* In₃GaAs₂Bi₂ (R3m): LDA G_VRH 22.69 GPa, Young's modulus E in the Hill approximation 58.98 GPa, C11 83.84 GPa, C12 34.29 GPa, C13 28.93 GPa, C33 90.13 GPa
* cubic Li₃Bi (Fm-3m): PBEsol G_VRH 23.36 GPa, Young's modulus E in the Hill approximation 55.64 GPa, C11 41.83 GPa, C12 24.05 GPa, C44 43.59 GPa
* Fe₂Pt₃Ni₃ (P4mm): PET-OMat-S (machine-learned potential) G_VRH 90.24 GPa, Young's modulus E in the Hill approximation 224.3 GPa, C11 239.0 GPa, C12 109.5 GPa, C13 104.7 GPa, C33 199.0 GPa
* BP (P-6m2): GFN1-xTB (tight binding) G_VRH 37.36 GPa, Young's modulus E in the Hill approximation 96.23 GPa, C11 411.7 GPa, C12 155.6 GPa, C13 2.34 GPa; vs experimental value: BP (F-43m): shear modulus 136 GPa, Young's modulus 324 GPa
* B2NP (R3m): PBE G_VRH 180.8 GPa, Young's modulus E in the Hill approximation 419.9 GPa, C11 414.8 GPa, C12 90.42 GPa, C13 68.05 GPa
* rock-salt AlP: SevenNet-l3i5 (machine-learned potential) G_VRH 49.85 GPa, Young's modulus E in the Hill approximation 128.6 GPa, C11 191.9 GPa, C12 57.02 GPa, C44 40.65 GPa
* Pd₃Ru (Pm-3m): PBEsol G_VRH 98.18 GPa, Young's modulus E in the Hill approximation 258.9 GPa, C11 317.4 GPa, C12 197.8 GPa, C44 136.8 GPa, ν (Hill average) 0.318
* Si7C (P-43m): SevenNet-l3i5 (machine-learned potential) G_VRH 41.88 GPa, Young's modulus E in the Hill approximation 111.0 GPa, C11 144.0 GPa, C12 86.87 GPa, C44 54.13 GPa
* L12 Ag3In (Pm-3m): SevenNet-l3i5 (machine-learned potential) G_VRH 8.62 GPa, Young's modulus E in the Hill approximation 24.96 GPa, C11 92.12 GPa, C12 71.18 GPa, C44 7.57 GPa, ν (Hill average) 0.447; vs experimental value: Ag3In (alloy, P63/mmc): Young's modulus 82.3 GPa (303 K, nanoindentation)
* Pt₃Sn (Pm-3m), same cell size and shape as Ti₃Sn: PET-MAD-S 1.6 (machine-learned potential) G_VRH 37.11 GPa, Young's modulus E in the Hill approximation 101.9 GPa, C11 171.2 GPa, C12 115.6 GPa, C44 45.02 GPa, ν (Hill average) 0.373
* rock-salt ScN (Fm-3m): r2SCAN G_VRH 169.1 GPa, Young's modulus E in the Hill approximation 401.7 GPa, C11 422.5 GPa, C12 110.7 GPa, C44 178.4 GPa
* TaNbC (P3m1): SevenNet-l3i5 (machine-learned potential) G_VRH 89.33 GPa, Young's modulus E in the Hill approximation 237.9 GPa, C11 352.4 GPa, C12 146.5 GPa, C13 176.1 GPa, C33 437.7 GPa
* Ga₂InP₂As (Imm2): PET-OMat-S (machine-learned potential) G_VRH 37.72 GPa, Young's modulus E in the Hill approximation 94.50 GPa
* fluorite-type LaH2 (Fm-3m): PET-MAD-S 1.6 (machine-learned potential) G_VRH 36.15 GPa, Young's modulus E in the Hill approximation 87.30 GPa, C11 84.48 GPa, C12 32.35 GPa, C44 45.02 GPa, ν (Hill average) 0.207
* CuAu-I ordered InGaAs2 (P-4m2): PBE G_VRH 30.93 GPa, Young's modulus E in the Hill approximation 77.83 GPa, E − E(Amm2) 2.90 meV atom⁻¹, ν (Hill average) 0.258, empirically predicted hardness H_V 4.670 GPa, longitudinal sound velocity v_l (polycrystalline) 4.263 km s⁻¹
* Cu₂GaAlO₄ (P-3m1): MACE-MPA-0 (machine-learned potential) G_VRH 64.24 GPa, Young's modulus E in the Hill approximation 168.8 GPa, C11 232.9 GPa, C12 79.46 GPa, C13 86.82 GPa, C33 445.0 GPa
* Li₂Sr₂Mg₂O₅ (P-3m1): MACE-MPA-0 (machine-learned potential) G_VRH 54.59 GPa, Young's modulus E in the Hill approximation 138.5 GPa, C11 157.6 GPa, C12 78.55 GPa, C13 55.87 GPa, C33 204.2 GPa
* Al₆N₅P (P3m1): PET-OMat-S (machine-learned potential) G_VRH 90.35 GPa, Young's modulus E in the Hill approximation 226.6 GPa, C11 263.8 GPa, C12 81.80 GPa, C13 96.11 GPa, C33 311.4 GPa
* HfNbN2 (P-6m2): PET-OMat-S (machine-learned potential) G_VRH 180.4 GPa, Young's modulus E in the Hill approximation 444.6 GPa, C11 506.4 GPa, C12 146.1 GPa, C13 134.2 GPa, C33 662.6 GPa
* Ni₂GeSi₂ (I4/mmm): MACE-MPA-0 (machine-learned potential) (remark: doubtful: it relaxed to a cell whose proportions differ from the given one's by over 8%) G_VRH 22.30 GPa, Young's modulus E in the Hill approximation 62.98 GPa, C11 138.3 GPa, C12 106.5 GPa, C13 100.8 GPa, C33 185.7 GPa
* tetragonal LaOCl (P4/nmm): PBEsol G_VRH 38.86 GPa, Young's modulus E in the Hill approximation 100.5 GPa, C11 145.4 GPa, C12 52.29 GPa, C13 58.19 GPa
* Pt2GeSi (P21/m): PET-OMat-S (machine-learned potential) G_VRH 50.46 GPa, Young's modulus E in the Hill approximation 136.4 GPa
* half-Heusler LuAuSn: r2SCAN G_VRH 48.70 GPa, Young's modulus E in the Hill approximation 125.0 GPa, C11 148.6 GPa, C12 70.06 GPa, C44 56.23 GPa, ν (Hill average) 0.283
* CoNiTi₂O₆ (R3): rigid-ion Morse (force field) G_VRH 77.59 GPa, Young's modulus E in the Hill approximation 201.4 GPa, C11 326.8 GPa, C12 129.3 GPa, C13 81.07 GPa, C33 272.2 GPa